Crystal	Space group	Theory	Remark	Atomic volume [Å^3/atom]	measured
Sc2PBi	R-3m	DFT (PBEsol)	-	21.7	-
La3Ag3In	P-1	DFT (r2SCAN)	-	28.1	-
Ga6P5As	C2	hybrid DFT (HSE06)	-	20.8	-
In2Ga2Te3S	Fmm2, #42	MS1	-	29.3	-
Ag6InAu	Pmm2, #25	MACE-MPA-0 (machine-learned potential)	-	18.5	-
MnFeCoPd	P4mm, #99	PET-OMat-S (machine-learned potential)	doubtful: it relaxed to a cell whose proportions differ from the given one's by over 8%	13.1	-
NaAgTe2O7	Imma	DFT (r2SCAN)	-	12.6	-
Ca2PtAu	P2_1/m, #11	PET-MAD-S 1.6 (machine-learned potential)	-	24.0	-
CsK5H4F2	C2/m	hybrid DFT (HSE06)	-	22.9	-
NbB	Fm-3m	DFT (r2SCAN)	-	12.2	NbB (Cmcm): volume = 11.39 Å³/atom (diffraction)
CoNiAu2Sn8	I4/mmm, #139	BLYP	-	25.2	-
MgRhPdZn	F-43m	r2SCAN+SOC	-	14.2	-
CsHg	P-1, #2	hybrid DFT (HSE06)	-	52.8	-
PdZrWSe6	Cm, #8	rVV10	-	23.0	-
Cd3Zn2Te5	Cm, #8	DFT (r2SCAN)	-	32.4	-
Sr4Ag4Te3SBr4	I4mm	DFT (PBEsol)	-	26.3	-
BaSnRhGe2	Fmm2, #42	PET-OMat-S (machine-learned potential)	-	23.6	-
Na2GaF5	C2/m	DFT (r2SCAN)	-	12.9	-
Hf4Zr3Ti3Rh2	R-3m	DFT (PBEsol)	-	18.9	-
UNi3Pt2	Imm2, #44	MACE-MPA-0 (machine-learned potential)	-	15.3	-
AlNbC2	R-3m	DFT (r2SCAN)	-	10.5	-
SnPtS3Se	Cm, #8	rVV10	-	22.4	-
PtAg2	P2/m, #10	DFT (r2SCAN)	-	16.5	-
TaRu5	P-62m, #189	MACE-MPA-0 (machine-learned potential)	-	14.6	-